alpha-CdP₂ (010), 5.5 Å film; PBE+D3(BJ); ionisation energy 4.46 eV
ordered CdBeS₁.₅Te₀.₅ (112̄0) in P3m1, 7.8 Å film; DFT-PBE; ionisation energy 5.41 eV
MgFeF4 in Cmmm, (100) surface, 13.3 Å film; DFT-r2SCAN; ionisation energy 4.86 eV
CdCl2-type CdBr2 in R-3m, sheet, 2 layers; DFT (LDA); ionisation energy 7.21 eV
vacancy-ordered double perovskite Cs₂I₆Te (111), 6.7 Å film; DFT-PBEsol; ionisation energy 5.78 eV
WSeTe in Imm2, sheet, 1 layer; rev-vdW-DF2; ionisation energy 5.00 eV
w-BN in P63mc, (10-10) surface, 8.8 Å film; DFT-HSE06; ionisation energy 7.20 eV
wurtzite GaN (101̄0) in P6₃mc, 8.3 Å film; DFT-PBE; ionisation energy 5.71 eV; vs observed: GaN (P63mc): ionisation energy 7.5 eV (p-type; sum of electron affinity and band gap)
AlGaIn₄Se₃Te₃, 2D form; DFT-r2SCAN (remark: doubtful); ionisation energy 5.71 eV
PbS, film with its surfaces parallel to the (110) planes, about 8 Å thick, with Sn for the outermost Pb; DFT-HSE06; ionisation energy 5.41 eV
zincblende GaP (110), 7.8 Å film; DFT-r2SCAN; ionisation energy 5.66 eV; vs observed: ionisation energy 6.01 eV ((110) face)
beta-NaFeO2-type GeN₂Zn (100), 5.4 Å film; DFT-PBEsol; ionisation energy 5.73 eV
ordered Si₀.₅Ge₀.₂₅Sn₀.₂₅ (112̄0) in R3m, 4.1 Å film, hydrogen-capped; DFT-PBEsol; ionisation energy 4.98 eV
PbFCl-type OSZr (101), 9.3 Å film; DFT-PBE; ionisation energy 5.40 eV
AgF₂H (101̄0) in R3̄m, 5.6 Å film; DFT-PBE; ionisation energy 6.45 eV
ordered PbS₀.₆Te₀.₄ (112̄0) in R3̄m, 8.6 Å film; DFT-PBEsol; ionisation energy 4.64 eV